LaCuTi2O6 (P4/mmm) by r2SCAN+D3(BJ) -> computed VBM–CBM gap 1.3 eV
Mo2NbGe6 (C222) by GGA-PBE -> ρ 8.460 g/cm³, mean NN distance 2.655 Å, unit cell dimension a 4.926 Å, cell length b 8.481 Å, cell length c 6.771 Å, mean bond length between the Mo site and its 10 nearest neighbours 2.765 Å
monoclinic titanium orthosilicate (TiSiO4) (#5), +0.5% biaxial strain in the (001) plane by GGA-PBE -> mean atomic volume 21 Å^3/atom
trigonal ordered In0.5Ga0.5N (#156), +1.5% biaxial strain in the (11-20) plane by AM05 -> ΔE vs. the undeformed cell 5.036 meV per atom, average in-plane stress (σ_xx + σ_yy)/2 (tensile > 0) 3.955 GPa
tetragonal LaLuAl2O6 (#121), +1.5% biaxial strain in the (001) plane by HSE06@PBE -> computed VBM–CBM gap 5.8 eV
Ga2SeTe2, 2D slab by PET-OMat-S (machine-learned potential) -> lowest zone-center optical phonon frequency (negative if imaginary) -90.99 cm-1
hexagonal MoRe3 (#187) by GGA-PBEsol -> ρ 18.36 g/cm³, mean NN distance 2.726 Å, unit cell dimension a 2.756 Å, cell length c 9.002 Å, minimum distance from Mo to any other atom 2.756 Å
hexagonal nickel(II) sulfide, -1.2% biaxial strain in the (11-20) plane by PET-OMat-S (machine-learned potential) -> ΔE vs. the undeformed cell 1.517 meV per atom, average in-plane stress (σ_xx + σ_yy)/2 (tensile > 0) -1.665 GPa
trigonal GaAlNP (#156), +2% biaxial strain in the (0001) plane by HSE06 -> computed VBM–CBM gap 0.3 eV
orthorhombic AlMoCo2 (#65) by GGA-PBEsol -> mean atomic volume 12 Å^3/atom
tetragonal niobium arsenide (NbAs) (#109), +1.5% uniaxial strain along [100] by GGA-PBE (remark: without LO-TO splitting) -> highest phonon wavenumber at q = 0 (without LO–TO splitting) 257 cm-1; vs lab value: NbAs (I41md): highest zone-centre phonon = 268 cm⁻¹ (at room temperature, by Raman spectroscopy, on a single crystal)
KBe2BO3H2 (R32) by LDA -> hole effective mass m_h* harmonically averaged over directions 2.041 mₑ
orthorhombic gadolinium scandate (GdScO3) (#62), +1.5% uniaxial strain along [100] by GGA-PBE (remark: doubtful) -> electron effective mass 4.30 mₑ
tetragonal Co10B4CTe (#97), -1% biaxial strain in the (001) plane by GGA-PBE -> mean density of states in a window of roughly ±0.4 eV centred on E_F 0.953 states/eV per atom, near-E_F spin polarization -22.32 %, largest local magnetic moment (spin contribution) 0.412 μ_B, ΔE vs. the undeformed cell 2.263 meV per atom, average in-plane stress (σ_xx + σ_yy)/2 (tensile > 0) -3.700 GPa
tetragonal LaY3Al8 (#122) by GGA-PBE -> ρ 4.113 g/cm³, mean NN distance 2.938 Å, unit cell dimension a 7.944 Å, cell length c 15.90 Å
cubic KMgWNbO6 (#216) by PET-OMat-S (machine-learned potential) -> lowest zone-center optical phonon frequency (negative if imaginary) -219.5 cm-1
Ga2AlAs2P (I-4m2) by r²SCAN (remark: doubtful: it includes the strain energy of another functional's geometry) -> enthalpy of formation -0.5 eV atom⁻¹
CdSn3O4, 2D slab, on the lattice of PbSn3O4 by r²SCAN (remark: doubtful) -> conduction band minimum below the vacuum level 2.7 eV
orthorhombic Ta2WMo2 (#69), -1.5% biaxial strain in the (001) plane by EAM (force field) -> mean atomic volume 16 Å^3/atom
monoclinic YScAl2N4 (#10) by LDA -> computed smallest direct gap 0.524 eV
orthorhombic Nb2S5 (#59) by SevenNet-0 (machine-learned potential) -> mean atomic volume 26 Å^3/atom
trigonal ordered Sn0.25Si0.75 (#156), -1.6% biaxial strain in the (0001) plane by GGA-PBE -> unit cell dimension a 3.990 Å, cell length c 6.769 Å, ρ 3.611 g/cm³, mean NN distance 2.421 Å, distance from silicon to the closest atom in its first coordination shell 2.368 Å, d_max from Si to its first coordination shell 2.621 Å
monoclinic ordered Sn0.625Si0.375 (#8) by rSCAN (remark: doubtful: it includes the strain energy of another functional's geometry) -> enthalpy of formation 0.2 eV atom⁻¹
trigonal ordered Ge0.5Si0.5O2 (#150), at 6 GPa by rigid-ion Morse (force field) -> mean atomic volume 16 Å^3/atom